First-principles data

Task: estimate the PBE+D3 result for Rb2CuCl4 [Cmce].
Answer: shear modulus (isotropic average) 7.74 GPa, orientation-averaged Young's modulus 20.1 GPa, Poisson's ratio of a randomly oriented polycrystal 0.297, single-crystal elastic constant C11 43.5 GPa, single-crystal elastic constant C12 12.2 GPa and single-crystal elastic constant C13 12.2 GPa

Q: What does r²SCAN+rVV10 give for CaTiSiO5 [C2/c]?
A: The shear modulus (isotropic average) is 72.8 GPa, the orientation-averaged Young's modulus is 186 GPa, the Poisson's ratio of a randomly oriented polycrystal is 0.278, the single-crystal elastic constant C11 is 219 GPa, the single-crystal elastic constant C12 is 82.4 GPa and the single-crystal elastic constant C13 is 67.1 GPa.

Task: estimate the BEEF-vdW result for O'3-NiNaO2 [C2/m].
Answer: shear modulus (isotropic average) 65.3 GPa, orientation-averaged Young's modulus 162 GPa, Poisson's ratio of a randomly oriented polycrystal 0.244, single-crystal elastic constant C11 150 GPa, single-crystal elastic constant C12 75.8 GPa and single-crystal elastic constant C13 51.5 GPa

Task: estimate the r2SCAN meta-GGA result for α-quartz-type GaAsO4 [P3_121].
Answer: shear modulus (isotropic average) 23.3 GPa, orientation-averaged Young's modulus 57.7 GPa, Poisson's ratio of a randomly oriented polycrystal 0.236, single-crystal elastic constant C11 54.0 GPa, single-crystal elastic constant C12 20.4 GPa and single-crystal elastic constant C13 23.6 GPa
Experiment gives it a C11 of 59.32 GPa (single crystal, Brillouin spectroscopy) and a C12 of 21.1 GPa (single crystal, Brillouin spectroscopy).

Task: estimate the r2SCAN meta-GGA result for Li [Im-3m].
Answer: shear modulus (isotropic average) 4.45 GPa, orientation-averaged Young's modulus 12.0 GPa, Poisson's ratio of a randomly oriented polycrystal 0.353, single-crystal elastic constant C11 14.6 GPa, single-crystal elastic constant C12 13.2 GPa and single-crystal elastic constant C13 13.2 GPa
When Li (Im-3m) is measured, the shear modulus is 4 GPa (298 K, Hill average of elastic constants measured by nanoindentation), the Young's modulus is 11.7 GPa (bcc), the Poisson's ratio is 0.3734 (298 K, quasi-isotropic), the C11 is 13.5 GPa (cubic, single crystal, 298 K, adiabatic) and the C12 is 11.3 GPa (bcc, single crystal, 298 K, adiabatic).

Task: estimate the r²SCAN+rVV10 result for Ti3GeC2 [P6_3/mmc].
Answer: shear modulus (isotropic average) 140 GPa, orientation-averaged Young's modulus 339 GPa, Poisson's ratio of a randomly oriented polycrystal 0.206, single-crystal elastic constant C11 383 GPa, single-crystal elastic constant C12 99.0 GPa and single-crystal elastic constant C13 101 GPa
Experimentally, it has a shear modulus of 142 GPa (300 K, ultrasonic pulse echo), a Young's modulus of 347 GPa (polycrystal, 298 K, resonant ultrasound spectroscopy) and a Poisson's ratio of 0.196 (polycrystal, 298 K, resonant ultrasound spectroscopy).

Q: What does AM05 give for Nb [Im-3m]?
A: The shear modulus (isotropic average) is 31.2 GPa, the orientation-averaged Young's modulus is 88.6 GPa, the Poisson's ratio of a randomly oriented polycrystal is 0.419, the single-crystal elastic constant C11 is 265 GPa, the single-crystal elastic constant C12 is 141 GPa and the single-crystal elastic constant C13 is 141 GPa.
Experimentally, it has a shear modulus of 37.5 GPa (bcc), a Young's modulus of 110 GPa (bcc), a Poisson's ratio of 0.38, a C11 of 246 GPa (single crystal, 298 K, adiabatic) and a C12 of 134.5 GPa (bcc).

Task: estimate the LAK result for cubic BAs [F-43m].
Answer: shear modulus (isotropic average) 140 GPa, orientation-averaged Young's modulus 313 GPa, Poisson's ratio of a randomly oriented polycrystal 0.115, single-crystal elastic constant C11 289 GPa, single-crystal elastic constant C12 59.0 GPa and single-crystal elastic constant C13 59.0 GPa
In the lab, BAs (F-43m) shows a shear modulus of 128 GPa (zinc blende, single crystal, from measured elastic constants), a Young's modulus of 388 GPa (cubic, single crystal), a Poisson's ratio of 0.22 (cubic), a C11 of 285 GPa (zinc blende, single crystal, surface acoustic waves and picosecond ultrasonics) and a C12 of 79.5 GPa (zinc blende, single crystal, from C11 and literature bulk modulus).

Task: estimate the revPBE result for Mg7Si4O16H2 [C2].
Answer: shear modulus (isotropic average) 76.8 GPa, orientation-averaged Young's modulus 189 GPa and Poisson's ratio of a randomly oriented polycrystal 0.233

Task: estimate the LAK result for perovskite MgKF3 [Pm-3m].
Answer: shear modulus (isotropic average) 55.7 GPa, orientation-averaged Young's modulus 137 GPa, Poisson's ratio of a randomly oriented polycrystal 0.233, single-crystal elastic constant C11 166 GPa, single-crystal elastic constant C12 45.7 GPa and single-crystal elastic constant C13 45.7 GPa
Experimentally, it has a shear modulus of 48.75 GPa (perovskite, single crystal, 293 K, Hill average of single-crystal constants, ultrasonic pulse), a Poisson's ratio of 0.233 (perovskite, single crystal, 293 K, Hill average of single-crystal constants, ultrasonic pulse), a C11 of 138 GPa and a C12 of 44.1 GPa (298 K, ultrasonic pulse superposition).

Task: estimate the B3LYP result for Cr2O3 [R-3c].
Answer: shear modulus (isotropic average) 124 GPa, orientation-averaged Young's modulus 313 GPa, Poisson's ratio of a randomly oriented polycrystal 0.268, single-crystal elastic constant C11 371 GPa, single-crystal elastic constant C12 143 GPa and single-crystal elastic constant C13 161 GPa
Experimentally, Cr2O3 (R-3c) has a shear modulus of 123.2 GPa (α-Al2O3 type (trigonal), single crystal, 293 K, Hill average, ultrasonic pulse), a Young's modulus of 276 GPa (possibly elevated), a Poisson's ratio of 0.276 (α-Al2O3 type (trigonal), single crystal, 293 K, Hill average, ultrasonic pulse), a C11 of 374 GPa (single crystal), a C12 of 148 GPa (single crystal) and a C13 of 175 GPa (eskolaite, 298 K).

Task: estimate the vdW-DF-cx result for rock-salt TiN [Fm-3m].
Answer: shear modulus (isotropic average) 201 GPa, orientation-averaged Young's modulus 492 GPa, Poisson's ratio of a randomly oriented polycrystal 0.225, single-crystal elastic constant C11 646 GPa, single-crystal elastic constant C12 125 GPa and single-crystal elastic constant C13 125 GPa
Measurements on it find a shear modulus of 173 GPa (Brillouin scattering), a Young's modulus of 450 GPa (298 K), a Poisson's ratio of 0.25, a C11 of 631 GPa (cubic) and a C12 of 165 GPa (cubic).